First-principles data

Compound; Symmetry; Case; Method; Volume [Å³ per atom]; expt.
MoB; I4_1/amd; -; SCAN+rVV10; 10; volume = 10.23 Å³/atom (diffraction)
Sn7C7Si2; P3m1; -; r²SCAN; 17; -
arsenopyrite-type IrN2; -; -; PET-MAD-S 1.6 (machine-learned potential); 9; -
SrAg2Sn3; P6/mmm; -; r²SCAN; 26; -
In3Ag2Co2Sb3; P3m1; -3.6% uniaxial strain along [1-100]; HSE; 21; -
In7P5As2; I-4m2; +3% isotropic strain within the (100) plane; GFN1-xTB (tight binding); 28; -
Sc3CoAl; P6_3/mmc; -; GGA-PBEsol; 19; -
CdCN2; R-3m; -; GGA-PBEsol; 13; volume = 13.10 Å³/atom (diffraction)
CdO; Fm-3m; -1.6% isotropic strain within the (001) plane; GGA-PBEsol; 13; unstrained CdO (Fm-3m): volume = 12.94 Å³/atom (diffraction)
Cu2Se3; Cmcm; +2.4% isotropic strain within the (010) plane; r²SCAN+rVV10; 22; -
Mg2Pb2S2TeSe; Pm; -; GGA-PBEsol; 31; -
Pd2Sn3; P6_3/mmc; -4.5% isotropic strain within the (10-10) plane; SevenNet-l3i5 (machine-learned potential); 22; -